First-principles data

BiP2 [P21/m, no. 11] was studied in LDA, where its calculated bandgap equals 0.00 eV.

Within PBEsol, h-tungstia [P6/mmm, no. 191] (under an applied pressure of 8 GPa) is found to have a cell volume per atom of 14.5 Å³/atom. Measurements on WO3 (P6/mmm) at ambient pressure find a volume of 14.99 Å³/atom (diffraction).

4H-carborundum [P63mc, no. 186] (+3.6% biaxial strain parallel to (0001)) was studied in GFN1-xTB (tight binding), where its ΔE vs. the undeformed cell equals 41.88 meV per atom and its average in-plane stress (tensile positive) equals 15.51 GPa.

Within PBE, CuInAl4S8 [R3m, no. 160] (-1.5% biaxial strain parallel to (11-20)) is found to have a lattice strain Δd/d0 of the (11-20) planes of 1.127 %.